Calculated properties

DFT-PBE gives InAlAsP in Pmm2, no. 25 a calculated minimum direct band gap of 0.885 eV.
HSE06@PBE gives rhombohedral KNbO3 in R3m (-2% uniaxial strain along [0001]) a calculated minimum direct band gap of 5.018 eV.
DFT-PBE gives ScIn3Ga2N6 in Cm, no. 8 a calculated minimum direct band gap of 0.854 eV.
DFT-PBE gives ZrTiO4 in P-4m2 (at 2 GPa) a calculated minimum direct band gap of 2.440 eV. Experimentally, ZrTiO4 (alloy, Pbcn) at ambient pressure has a band gap of 3.65 eV (diffuse reflectance at room temperature).
PBEsol+D3(BJ) predicts that AlB3N4 in P-43m, no. 215 (+4.5% uniaxial deformation along [111]) has a calculated minimum direct band gap of 3.230 eV.
DFT (r2SCAN) predicts that InYAl2N4 in P-42m, no. 111 has a calculated minimum direct band gap of 2.291 eV.
PW91 gives SrPbZrTiO6 in Pmm2 (+3% uniaxial strain along [001]) a calculated minimum direct band gap of 2.695 eV.
LAK gives a two-dimensional crystal of InGaSe2 (constrained to the InGaS2 lattice) a calculated minimum direct band gap of 2.678 eV.